Calculated properties

[MACE-MPA-0+D3(BJ) (machine-learned potential)] Ga4TeSe2S (#156): elastic stiffness c44 = 13.13 GPa, νH = 0.260
[PET-OMAD-S (machine-learned potential)] Hf2ZrCN2 (P3m1): elastic stiffness c44 = 182.6 GPa, νH = 0.234, vL (polycrystal) = 6.243 km s⁻¹, vt (polycrystal) = 3.677 km s⁻¹, Debye temperature (elastic) = 532.4 K
[MACE-MPA-0 (machine-learned potential)] Ba2FeNbO6 (#123) (remark: not the ground state): elastic stiffness c44 = 82.09 GPa, νH = 0.264, vL (polycrystal) = 6.258 km s⁻¹, vt (polycrystal) = 3.546 km s⁻¹, Debye temperature (elastic) = 487.3 K
[DFT (PBE)] Pb3SnS4 (#123) (remark: doubtful): elastic stiffness c44 = 17.06 GPa, νH = 0.269, vL (polycrystal) = 3.602 km s⁻¹, vt (polycrystal) = 2.026 km s⁻¹, Debye temperature (elastic) = 224.8 K
[SevenNet-0 (machine-learned potential)] ScInO3 (R32): elastic stiffness c44 = 61.28 GPa, νH = 0.334, vL (polycrystal) = 6.620 km s⁻¹, vt (polycrystal) = 3.309 km s⁻¹, Debye temperature (elastic) = 474.1 K
[PET-OMat-S (machine-learned potential)] ZnHgSeTe (#160): elastic stiffness c44 = 15.48 GPa, νH = 0.321, vL (polycrystal) = 3.110 km s⁻¹, vt (polycrystal) = 1.597 km s⁻¹, Debye temperature (elastic) = 171.1 K
[PET-OMat-S (machine-learned potential)] Ta3Nb5P8 (P3m1): elastic stiffness c44 = 181.6 GPa, νH = 0.240, vL (polycrystal) = 6.572 km s⁻¹, vt (polycrystal) = 3.845 km s⁻¹, Debye temperature (elastic) = 502.6 K
[PET-MAD-S 1.6 (machine-learned potential)] B2AlP2As (#156): elastic stiffness c44 = 76.33 GPa
[PBE+D3(BJ)] In2Ga2AsBi3 (#160): elastic stiffness c44 = 17.58 GPa, νH = 0.333, vL (polycrystal) = 3.037 km s⁻¹, vt (polycrystal) = 1.519 km s⁻¹, Debye temperature (elastic) = 158.0 K
[DFT (PBE)] PtGe (#221): elastic stiffness c44 = 5.01 GPa, νH = 0.473, vL (polycrystal) = 3.330 km s⁻¹, Debye temperature (elastic) = 100.9 K [measured: PtGe (orthorhombic MnP-type, Pnma): Debye temperature = 274 K (ceramic, calorimetric, low-temperature specific heat fit below 6 K)]
[DFT-LDA] BaCaSn2O6 (#123): elastic stiffness c44 = 73.53 GPa, νH = 0.271, vL (polycrystal) = 6.737 km s⁻¹, vt (polycrystal) = 3.773 km s⁻¹, Debye temperature (elastic) = 528.9 K
[EAM (force field)] Co5Pt2Cu (P3m1): elastic stiffness c44 = 51.82 GPa, νH = 0.374, vL (polycrystal) = 4.455 km s⁻¹, vt (polycrystal) = 1.999 km s⁻¹, Debye temperature (elastic) = 293.0 K
[DFT (PBE)] HgZnSe2 (#186) (remark: doubtful): elastic stiffness c44 = 16.42 GPa, νH = 0.338, vL (polycrystal) = 3.294 km s⁻¹, vt (polycrystal) = 1.630 km s⁻¹, Debye temperature (elastic) = 181.4 K
[MACE-MPA-0 (machine-learned potential)] W6IrPt (#123): elastic stiffness c44 = 81.44 GPa, νH = 0.391, vL (polycrystal) = 4.353 km s⁻¹, vt (polycrystal) = 1.843 km s⁻¹, Debye temperature (elastic) = 248.2 K
[DFT (PBE)] Hg3SSeTe (#156) (remark: doubtful): elastic stiffness c44 = 11.66 GPa, νH = 0.368, vL (polycrystal) = 2.749 km s⁻¹, vt (polycrystal) = 1.256 km s⁻¹, Debye temperature (elastic) = 133.5 K
[MACE-MPA-0 (machine-learned potential)] Na2Zn (I4/mcm) (remark: doubtful: it relaxed to a cell whose proportions differ from the given one's by over 8%): elastic stiffness c44 = 8.40 GPa, νH = 0.276, vL (polycrystal) = 3.234 km s⁻¹, vt (polycrystal) = 1.798 km s⁻¹, Debye temperature (elastic) = 198.3 K
[DFT (PBE)] In2AlAs3 (#156), with the lattice vectors of In2GaAs3: elastic stiffness c44 = 25.38 GPa, νH = 0.266, vL (polycrystal) = 4.312 km s⁻¹, vt (polycrystal) = 2.435 km s⁻¹, Debye temperature (elastic) = 266.5 K
[PET-OMat-S (machine-learned potential)] LiAgPbN2 (P-4m2): elastic stiffness c44 = 2.77 GPa, νH = 0.397, vL (polycrystal) = 3.485 km s⁻¹, vt (polycrystal) = 1.442 km s⁻¹, Debye temperature (elastic) = 194.1 K
[PET-OMat-S (machine-learned potential)] Nb3V2N5 (#166): elastic stiffness c44 = 159.8 GPa
[DFT (PBE)] GaAlSb2 (P3m1): elastic stiffness c44 = 21.12 GPa, νH = 0.256, theoretical Vickers hardness (Hv, empirical model) = 4.080 GPa, vL (polycrystal) = 4.189 km s⁻¹, vt (polycrystal) = 2.401 km s⁻¹, Debye temperature (elastic) = 255.2 K [measured: Al0.5Ga0.5Sb (alloy, F-43m): Knoop hardness = 335 kgf/mm² (polycrystal)]
[SevenNet-0 (machine-learned potential)] Cs2Ga2SO3 (R-3m): elastic stiffness c44 = 14.26 GPa, νH = 0.331, vL (polycrystal) = 4.406 km s⁻¹, vt (polycrystal) = 2.213 km s⁻¹, Debye temperature (elastic) = 261.2 K
[SevenNet-0 (machine-learned potential)] SrCaSn2O6 (#123): elastic stiffness c44 = 66.59 GPa, νH = 0.268, vL (polycrystal) = 6.649 km s⁻¹, vt (polycrystal) = 3.745 km s⁻¹, Debye temperature (elastic) = 518.8 K
[PBEsol+D3(BJ)] B2 AgCd: elastic stiffness c44 = 70.77 GPa
[MACE-MPA-0 (machine-learned potential)] PtSb (#194), with the lattice vectors of PtBi: elastic stiffness c44 = 17.13 GPa, νH = 0.349, vL (polycrystal) = 3.140 km s⁻¹, vt (polycrystal) = 1.511 km s⁻¹, Debye temperature (elastic) = 176.2 K
[DFT-LDA] CaCdHg6S8 (P-42m): elastic stiffness c44 = 17.84 GPa, νH = 0.402, vL (polycrystal) = 3.449 km s⁻¹, vt (polycrystal) = 1.395 km s⁻¹, Debye temperature (elastic) = 160.2 K
[DFT (PBEsol)] RuTi (#221): elastic stiffness c44 = 95.33 GPa, νH = 0.286, vL (polycrystal) = 6.737 km s⁻¹, vt (polycrystal) = 3.691 km s⁻¹, Debye temperature (elastic) = 506.4 K
[PET-OMat-S (machine-learned potential)] Cd2PCl (#156): elastic stiffness c44 = 5.64 GPa, νH = 0.321, vL (polycrystal) = 3.046 km s⁻¹, vt (polycrystal) = 1.565 km s⁻¹, Debye temperature (elastic) = 168.9 K
[SevenNet-0 (machine-learned potential)] CdMg4S5 (#160): elastic stiffness c44 = 17.92 GPa
[DFT (PBEsol)] Sc2YN3 (#164) (remark: doubtful): elastic stiffness c44 = 146.7 GPa, νH = 0.195, vL (polycrystal) = 8.800 km s⁻¹, vt (polycrystal) = 5.415 km s⁻¹, Debye temperature (elastic) = 772.0 K
[DFT (PBE)] CsCl-type CaHg (Pm-3m): elastic stiffness c44 = 25.90 GPa, νH = 0.266, vL (polycrystal) = 2.940 km s⁻¹, vt (polycrystal) = 1.659 km s⁻¹, Debye temperature (elastic) = 182.2 K
[PET-OMAD-S (machine-learned potential)] MgZrOs2C4 (#99): elastic stiffness c44 = 27.31 GPa
[PET-OMat-S (machine-learned potential)] Li2PdH4 (#139): elastic stiffness c44 = 8.15 GPa, νH = 0.278, vL (polycrystal) = 4.133 km s⁻¹, vt (polycrystal) = 2.293 km s⁻¹, Debye temperature (elastic) = 361.5 K